First-principles data

| crystal | space group | system | theory | result | experiment |
|---|---|---|---|---|---|
| orthorhombic TiNiSi | - | - | DFT-PBEsol | mass density 5.826 g/cc; average distance from each atom to its closest neighbor 2.375 Å; unit cell dimension a 6.091 Å; unit cell dimension b 3.624 Å; c 6.953 Å; ⟨d⟩ from the Ni site to its 4 NNs 2.307 Å | a = 6.139 Å (powder, Guinier X-ray diffraction, on the paper's own axes) |
| α-boron | No. 166 | +1.2% shear strain between [1-100] and [0001] | DFT-PBEsol | average distance from each atom to its closest neighbor 1.721 Å; shortest B–neighbor distance in the first coordination shell 1.659 Å; distance from boron to the furthest atom in its first coordination sphere 1.991 Å | - |
| wurtzite GaAs | P63mc | on the lattice of AlAs | MACE-MPA-0 (machine-learned potential) | polycrystalline shear modulus in the Voigt-Reuss-Hill approximation 32.57 GPa; Hill-averaged Young's modulus 84.52 GPa; single-crystal elastic constant C11 115.6 GPa; single-crystal elastic constant C12 53.38 GPa; single-crystal elastic constant C13 35.77 GPa; single-crystal elastic constant C33 146.0 GPa | unstrained GaAs (F-43m): shear modulus = 48.7 GPa, Young's modulus = 118 GPa |
| 1T-niobium diselenide | No. 164 | - | DFT (LDA) | DOS near EF (about ±0.2 eV) 0.523 states/eV per atom; Fermi-surface average of vF 5.342 10⁵ m/s | - |